Calculated properties

## NiAg6Zn [P4/mmm]
MACE-MPA-0 (machine-learned potential) results
bulk elastic modulus: 87 GPa

## Sc4SiAsS2 [P2/m], neutral As-on-S antisite (site 2 of 2), 32-atom cell
DFT-r2SCAN results
density of states N(E) averaged over approximately EF ± 0.4 eV: 0.234 states/eV per atom

## NaNiSO4F [C2/c], neutral F vacancy, 32-atom cell, from the pure elements
DFT-r2SCAN results
remark: not the ground state
E_form: 5.00 eV

## Co₂CeP₂ [I4/mmm, no. 139], neutral Co vacancy (V_Co), 25-atom supercell, referenced to the pure elements
DFT-r2SCAN results
remark: doubtful: it includes the strain energy of another functional's geometry
E_form: 0.86 eV

## SnRh₃ [P6₃/mmc, no. 194]
OFR2 results
remark: doubtful: it includes the strain energy of another functional's geometry
formation energy: -0.24 eV/atom

## Ni₃CuIr₄ [Fmm2, no. 42]
TM results
remark: doubtful: it includes the strain energy of another functional's geometry
alloy formation enthalpy from the Pmmn parent compounds IrNi and IrCu: 6.397 meV/atom

## Co₂Sr₂O₅ [Cm, no. 8]
DFT-r2SCAN results
density of states N(E) averaged over approximately EF ± 0.4 eV: 0.290 states/eV per atom
spin polarization around the Fermi energy: -16.54 %
maximum local spin moment: 2.788 μ_B
lab value: SrCoO2.5 (Ima2): ordered moment = 3.12 μB (for Co, give or take 0.13, the larger of two, on the octahedral site, at 10 K, by neutron diffraction, on a powder)

## CoIr₃Ru [C2/m, no. 12]
PBEsol+DMFT results
computed energy band gap: 0.00 eV

## AlInP₂ [P4̄m2, no. 115], neutral P on the In site (P_In), 32-atom supercell, referenced to the pure elements
DFT-r2SCAN results
E_form: 2.76 eV

## Ba2Au3Ge [Pmm2], neutral Ba vacancy (next to 8 Au and 4 Ge), 24-atom cell
DFT-r2SCAN results
density of states N(E) averaged over approximately EF ± 0.4 eV: 0.433 states/eV per atom

## Ga₂In₃P₄Sb [R3m, no. 160]
DFT-HSE06 results
remark: doubtful: it includes the strain energy of another functional's geometry
formation energy: -0.28 eV/atom

## FrAsSe3 [P21]
DFT-PBEsol results
mh* (harmonic average over directions): 1.715 m₀
VRH shear modulus G: 6.39 GPa
polycrystalline Young's modulus (Hill): 16.64 GPa
ν_VRH: 0.302
longitudinal acoustic velocity (polycrystalline average): 2.064 km s⁻¹

## Au [C2/m], (100) surface, 8.9 Å film
DFT-PBEsol results
work function: 5.25 eV
lab value: Au (fcc, Fm-3m): work function = 5.22 eV (single crystal, (100) face)

## RuCoPbO6 [P312]
CHGNet 0.3.0 (machine-learned potential) results
VRH shear modulus G: 20.00 GPa
polycrystalline Young's modulus (Hill): 51.07 GPa
elastic constant C11: 110.4 GPa
elastic constant C12: 55.99 GPa
elastic constant C13: 21.67 GPa
elastic constant C33: 27.09 GPa

## Al₇Ag₃ [C2/m, no. 12]
DFT-PBEsol results
volume: 16.3 A^3/atom

## SnFBr [P21/m]
rVV10 results
volume: 26.0 A^3/atom

## BaSiTe₃ [P1̄, no. 2], (001) surface plane, 7.9 Å slab
DFT-HSE06 results
specific surface energy: 0.19 J/m^2

## Pt₄BaSi₄ [I4/m, no. 87]
r²SCAN+SOC results
remark: doubtful: it includes the strain energy of another functional's geometry
formation energy: -0.85 eV/atom

## NbBiBa₂O₆ [C2/m, no. 12], (010) surface plane, 12.0 Å slab
DFT-HSE06 results
computed energy band gap: 3.64 eV
lab value: NbBiBa2O6 (double perovskite, R-3): band gap = 2.8 eV (film, 300 K, UV-vis-NIR absorption)

## InTlF₃ [C2/m, no. 12], (110) surface plane, 4.2 Å slab
vdW-DF3-opt1 results
remark: doubtful: it includes the strain energy of another functional's geometry
specific surface energy: 0.31 J/m^2

## HfTa4Ir5 [P4/mmm]
DFT-PBEsol results
bulk elastic modulus: 283 GPa

## TiV2, (10-10) film, about 13 Å thick
optB88-vdW results
computed energy band gap: 0.00 eV

## B3 BeSe, Sn substitutional on Be (Sn_Be), substituted fraction x = 1/16
DFT-HSE06 results
computed maximum bandgap in the neighbourhood of the Fermi energy: 1.580 eV
computed energy separation between the highest filled and lowest empty states: 1.429 eV
lab value: undoped BeSe (F-43m): band gap = 4.0 eV

## ZnHgSe₂ [I4̄2d, no. 122], (110) surface plane, 6.3 Å slab
DFT (LDA) results
ionization potential (IP): 5.76 eV